Simulation summary

At the r²SCAN level, mercury fluoride (HgF₂) (Fm3̄m) shows a ΔH_f of -1.61 eV atom⁻¹. In experiments on it, the formation enthalpy is -422.6 kJ/mol, or -1.46 eV/atom (cubic, 298 K).

At the r²SCAN level, Sc₃ZnAl₂ intermetallic (P4/mmm) shows a lattice parameter along the a axis of 3.313 angstrom, a unit-cell edge length c of 10.37 angstrom, a ρ of 3.710 g/cm^3, a mean NN distance of 2.899 angstrom and a mean Al–neighbor distance (14 nearest neighbors) of 3.120 angstrom.

At the r²SCAN level, BaRh₂GeP (Fmm2) shows a lattice parameter along the a axis of 5.678 angstrom, a cell parameter along the b axis of 5.680 angstrom, a unit-cell edge length c of 12.93 angstrom, a ρ of 7.115 g/cm^3, a mean NN distance of 2.563 angstrom and a mean P–neighbor distance (4 nearest neighbors) of 2.312 angstrom.

At the HSEsol level, YAg₂Zn₂ intermetallic (I4/mmm) (biaxially strained by -2.4% in the (110) plane) shows a D(E) averaged from about 0.2 eV below to about 0.2 eV above E_F of 0.430 states/eV per atom, a strain energy E_s of 12.18 meV/atom and an average in-plane stress (tensile positive) of -4.326 GPa.

At the GGA-PBEsol level, calcium platinum oxide (Ca₃PtO₄) (I4/mmm) shows an ε_s of 42.3.

At the HSE level, cesium gold silver arsenide (Cs₄AuAgAs₂) (C2/m) (remark: doubtful) shows an effective mass of electrons of 0.40 mₑ.

At the LDA level, BaSrZn₂ intermetallic (P4/mmm) shows an average volume per atom of 26.2 A^3/atom.

According to DSH, Ta2O5 (Cmmm) (+4.5% shear strain between [001] and [100]) has a calculated lowest direct bandgap of 5.162 eV. As measured, unstrained Ta2O5 (Amm2) has a band gap of 4.0 eV (powder, diffuse reflectance).

According to r²SCAN, barium strontium tungsten oxide (BaSrW₂O₈) (I4̄m2) has a highest Γ-point phonon frequency of the simulation cell of 971.5 cm⁻¹.

According to AM05, titanium gallium boride (Ti₂Ga₃B) (Imm2) (remark: doubtful: it includes the strain energy of another functional's geometry) has a mixing energy relative to TiB₂ and TiGa₂ in the P6/mmm structure of 329.5 meV/atom.

At the GGA-PBEsol level, TiRhNiCu intermetallic (Pmmm) (constrained to the HfRhNiCu lattice) shows a wavenumber of the lowest-lying optical phonon at the Brillouin zone centre (negative if imaginary) of 128.3 cm⁻¹.

At the GGA-PBEsol level, AgAuIn₂Bi₂ intermetallic (F222) shows an average volume per atom of 24.1 A^3/atom.

According to WC, Nb3As (Pm-3n) (remark: doubtful) has a D(E) averaged from about 0.2 eV below to about 0.2 eV above E_F of 0.559 states/eV per atom.

At the B1WC level, cristobalite-type AlPO₄ (I4̄) (biaxially strained by -2% in the (001) plane) shows a calculated lowest direct bandgap of 7.598 eV, a strain energy E_s of 1.994 meV/atom and an average in-plane stress (tensile positive) of -0.678 GPa.

At the MEAM (force field) level, B19 VPt (Pmma) (uniaxial [001] strain of +4.5%, laterally clamped) shows a strain energy E_s of 29.05 meV/atom and a σ_uniaxial (tensile > 0) of 12.43 GPa.

According to r2SCAN+SOC, Nb₂Au intermetallic (P4/nmm) has an average volume per atom of 17.8 A^3/atom.